Calculated properties

crystal; space group; case; experimental value; functional; remark; result
(0001)-oriented Bi2 Ge2 S5 surface; P-3m1; -; -; r2SCAN+rVV10; -; ionization potential (IP) 5.90 eV
I1 Na1 Ni1 O6; P312; -; -; BSE on r2SCAN; -; "linear dichroism in O K-edge XAS 0.54 Mb; Bethe-Salpeter exciton binding energy E_b of the first O 1s absorption peak 2.0 eV"
Hf1 N1 Zr2; C2221; spin-orbit: if heavy; -; the Boltzmann equation for a metal (on r2SCAN's electron-phonon coupling, with PBEsol's spin-orbit correction); -; "ρ_ph(300 K) 67.83 μΩ·cm; phonon-limited resistivity at 300 K along the most conductive direction (r2SCAN, with any spin-orbit correction) 47.27 μΩ·cm; ratio of worst-direction to best-direction resistivity in r2SCAN, after any SOC correction 2.01; electron MFP at 300 K (r²SCAN, incl. SOC correction if any) 6.0 nm; Drude relaxation time at 300 K (r2SCAN, with any spin-orbit correction) 16.4 fs; 300 K resistivity of 8-nm-wide square nanowires from r2SCAN, corrected for spin-orbit interaction where applicable 71.0 μΩ·cm"
(21-30)-oriented B1 Fe6 Ga2 surface; P-62m; -; -; r²SCAN; -; surface energy σ 2.03 J/m^2
Ag1 Ba6 O2; C2/m; -; -; HSE06; -; magnetic moment per atom 0.00 Bohr magnetons per atom
chalcopyrite-type ZnSnP2; -; -; thermal conductivity 4.2 W/(m K) (polycrystal, 300 K, flash thermal diffusivity); r2SCAN+rVV10; -; "lattice contribution to the thermal conductivity along a at 300 K (Boltzmann transport, r2SCAN functional) 39.87 W/mK; r2SCAN lattice thermal conductivity κ_L in the b direction at 300 K from the phonon Boltzmann equation 39.87 W/mK; κ_ph ∥ c (300 K, BTE, r2SCAN) 41.11 W/mK; phonon MFP at 50% of cumulative κ_L at 300 K from the Boltzmann transport equation with r2SCAN 435.1 nm; direction-averaged phonon thermal conductivity of the isotopically pure crystal at 300 K from the Boltzmann transport equation with r2SCAN 46.39 W/mK; four-phonon scattering rate of heat-carrying phonons normalized to their total rate at 300 K (Boltzmann equation, r2SCAN functional) 15.8 %"
BaGe4O9; P321; -; -; r²SCAN; -; electronic part of the relative permittivity at the r²SCAN level 3.24
orthorhombic ZnSnN2; Pna21; (210) surface; -; r²SCAN; may be polar; surface energy σ 1.69 J/m^2
NaPt3Ga2; P6/mmm; (30-31) surface; -; r²SCAN; -; E_vac − E_F 4.28 eV
CaHf3N4; R-3m; -; -; r²SCAN; -; atomic volume 12.2 Å³ per atom
B2 O6 Pb1 Ti1; R-3; -; -; MPB, on r2SCAN with the gap of HSE06; -; minimum wavelength for anomalous GVD in a waveguide 699 nm
In2 Te6 Zn3; C2; -; -; r²SCAN; -; theoretical smallest direct band-gap energy E_g,dir 1.18 eV
In1 Sn1 Te1; R-3m; -; -; a fit to the RPA's screening (on r2SCAN's bands); -; screening wavenumber 1.08 Å⁻¹
BeCdSn2Sb4; I-42m; -; -; r2SCAN+rVV10; -; "modulus of elasticity in shear 26 GPa; E-modulus 67 GPa"
(11-20)-oriented Al1 As1 Cd1 Se1 surface; R3m; -; -; r²SCAN; -; ionization potential (IP) 5.74 eV
Cu4 Hg1 Sc1; F-43m; -; -; r²SCAN; -; "modulus of elasticity in shear 60 GPa; E-modulus 155 GPa"